## cadmium/beryllium telluride (110) stack
r²SCAN results
specific interface energy γi: 0.206 J/m^2

## magnesium oxide (100)/AgIn₅Se₈(001) heterojunction
r2SCAN+rVV10 with HSE06 band edges results
valence band discontinuity ΔEv (positive if higher in MgO): -0.515 eV
conduction band discontinuity ΔEc (positive if higher in MgO): 5.00 eV

## platinum manganese (101)/aluminum nitride (11-20) Schottky contact
r2SCAN+rVV10 with HSE06 band edges results
remark: this method failed a lab check: a barrier's change between two metals on one substrate
n-type Schottky barrier height: 2.88 eV
p-type Schottky barrier height: 2.77 eV

## gallium nitride/In₀.₀₆₂₅Al₀.₆₈₇₅Ga₀.₂₅N on GaN(0001)
HSE06 with spin–orbit coupling results
remark: this method failed a lab check: barrier for holes
valence band discontinuity ΔEv (positive if higher in GaN): 0.380 eV

## Ca3 Hf2 Mg1 O12 Zr2 (001) (P4₂/n)
r²SCAN results
surface energy per unit area: 1.82 J/m^2

## platinum(110) on strontium pyrotantalate (010)
r2SCAN+rVV10 results
shortest interatomic distance across the interface: 2.22 Å
interface dipole barrier: 1.70 eV

## Fm-3m NaBr(100) on I-42d CdGeAs2(110), fit 4
r2SCAN+rVV10 with HSE06 band edges results
valence band discontinuity ΔEv (positive if higher in NaBr): -2.09 eV
conduction band discontinuity ΔEc (positive if higher in NaBr): 2.79 eV

## HfSi (Cmcm)
r²SCAN results
cell volume per atom: 16.9 A^3/atom
experiment: HfSi (Pnma): volume 16.97 Å³/atom (diffraction)

## BaNbO₃(100) on vanadium(110), lattice match 3
r2SCAN+rVV10 results
W_sep: 3.08 J/m^2
shortest interatomic distance across the interface: 2.01 Å
work function difference (BaNbO₃ minus V): -2.54 eV

## BaCuSi2BS7 (P31), (10-11) surface
r²SCAN results
surface energy per unit area: 0.37 J/m^2

## terbium/CdZnTe₂(110) stack
r2SCAN with HSE06 band edges results
remark: this method failed a lab check: a barrier's change between two contacts on one III–V crystal; this method failed a lab check: a barrier's change between two nitrides or other such compounds on Si or Ge; 4f levels left out
n-type Schottky barrier height: 0.129 eV
p-type Schottky barrier height: 1.35 eV

## amorphous Sr2Ta2O7 on 4H-SiC
dielectric-dependent PBE0 results
remark: a learned potential made the glass
calculated Eg of the dielectric: 6.27 eV

## rubidium iodide (100) on zinc thioaluminate (100)
r2SCAN+rVV10 results
W_sep: 0.250 J/m^2
shortest interatomic distance across the interface: 3.08 Å
interface dipole barrier: -1.05 eV

## MoTeS/hafnium disulfide heterobilayer
r2SCAN+rVV10 with HSE06 band edges results
conduction band discontinuity ΔEc (positive if higher in MoTeS): 0.112 eV

## GaAsSb (43.75% Sb)/InAlP (50% In) on GaAs(001)
HSE06 with spin–orbit coupling results
conduction band discontinuity ΔEc (positive if higher in In₀.₅Al₀.₅P): -0.0290 eV
valence band discontinuity ΔEv (positive if higher in GaAs₀.₅₆₂₅Sb₀.₄₃₇₅): 1.36 eV
calculated bandgap of GaAs₀.₅₆₂₅Sb₀.₄₃₇₅: 0.866 eV
calculated bandgap of In₀.₅Al₀.₅P: 2.20 eV

## Co₂FeAl(110) on strontium stannate (001), lattice match 2
r2SCAN+rVV10 results
remark: this method failed a lab check: work of separation
W_sep: 2.32 J/m^2

## potassium fluoride (100)/magnesium dititanate (001) heterojunction
r2SCAN+rVV10 with HSE06 band edges results
valence band discontinuity ΔEv (positive if higher in KF): -2.31 eV
conduction band discontinuity ΔEc (positive if higher in KF): 1.64 eV

## hexagonal gallium nitride (11-20)/monoclinic HZO(10-2) [ferroelectric hafnia (210)] heterojunction
r2SCAN+rVV10 with HSE06 band edges results
valence band discontinuity ΔEv (positive if higher in GaN): 1.75 eV
conduction band discontinuity ΔEc (positive if higher in GaN): -0.768 eV

## Fm-3m Co2MnSi(110) on Pnma MoO3(100)
r2SCAN+rVV10 results
remark: this method failed a lab check: work of separation
W_sep: 1.02 J/m^2

## Be2 F8 Hf1 (P4/nnc)
r2SCAN0 results
ΔEf: -3.85 eV atom⁻¹

## Ba2 O6 Pb1 Ti1 (Fm-3m), partner: Ag(001)
r²SCAN results
W_adh with Ag(001) (DFT, r²SCAN): 1.20 J/m^2
wetting ratio with the silver (001) surface calculated using the r²SCAN meta-GGA: 0.60

## titanium(10-11)/zinc rhodium oxide (111) Schottky contact
r2SCAN+rVV10 with HSE06 band edges results
remark: this method failed a lab check: a barrier's change between two metals on one substrate
n-type Schottky barrier height: 1.05 eV
p-type Schottky barrier height: 1.88 eV

## orthorhombic perovskite barium titanate (100) on zinc chromite (100)
r2SCAN+rVV10 results
shortest interatomic distance across the interface: 1.84 Å
interface dipole barrier: 0.101 eV

## dizirconium silicide (101) on xenon(100)
r2SCAN+rVV10 results
shortest interatomic distance across the interface: 3.31 Å
interface dipole barrier: 0.928 eV